DFT results

Ag3GaLa (I4mm) | HSE06 | density of states within about 0.2 eV of the Fermi level 0.561 states/eV per atom
CaF6Sn (P312) | PBEsol (remark: without LO-TO splitting) | top optical phonon 575 cm-1
ZnGeAs2 (Pna21) | r²SCAN | volume 22.5 Å³/atom; vs measured: ZnGeAs2 (I-42d): volume 22.40 Å³/atom (diffraction)
ReRhZr2 (P4/mmm) | HSE06 | volume 17.6 Å³/atom
Ba2O6SnTi (Fm-3m) | HISS (remark: doubtful: the cell and its end members may not have kept one structure) | energy of mixing from BaSnO3 and BaTiO3 in the Pm-3m structure -6.665 meV/atom
VWSe3Te (P3m1) | r2SCAN+D3(BJ) | density 7.666 g/cm³ | mean distance to the nearest neighbour 2.540 Å | lattice constant a 3.368 Å | lattice constant c 13.21 Å | mean distance from the V site to its 6 nearest neighbours 2.572 Å
ClLuO4Sb2 (P4/mmm), (100) in-plane biaxial strain of +0.8% | MS0 | computed band gap 1.07 eV
CN3V2W2 (Pmm2) | PBEsol | energy of formation -0.65 eV/atom
Ti2Pd3 (C2/m) | AM05 (remark: doubtful: it includes the strain energy of another functional's geometry) | energy of formation -0.58 eV/atom
Au9HfNb2 (P-3m1), at the lattice parameters of Nb2VAu9 | r²SCAN (remark: doubtful: a missing or small moment may come from starting with too little spin, or none; without LO-TO splitting) | top optical phonon 149 cm-1
SnGe2SiO8 (Immm) | PBEsol | hole mass (harmonic mean over directions) 1.326 m_e | shear modulus (Hill average) 116.8 GPa | Young's modulus (Hill average) 298.1 GPa | Poisson's ratio (Hill average) 0.276 | longitudinal speed of sound in a polycrystal 7.950 km/s
Ta3TiC4 (Pmmm) | SOGGA | energy of formation -0.77 eV/atom
lonsdaleite Ge, (11-20) plane strained biaxially by +2.4%, remaining dimensions unchanged | PBEsol | lowest optical phonon at the zone centre (negative if imaginary) 54.70 cm⁻¹
BeMg2Se4Zn (I-42m) | r²SCAN | hole mass (harmonic mean over directions) 0.470 m_e
Al2Pd3Zn (P4/mmm) | HSE06 (remark: without LO-TO splitting) | top optical phonon 313 cm-1
Al3Cu2Ti (P4/mmm) | r²SCAN | phonon-limited resistivity at 300 K 16.7 μΩ cm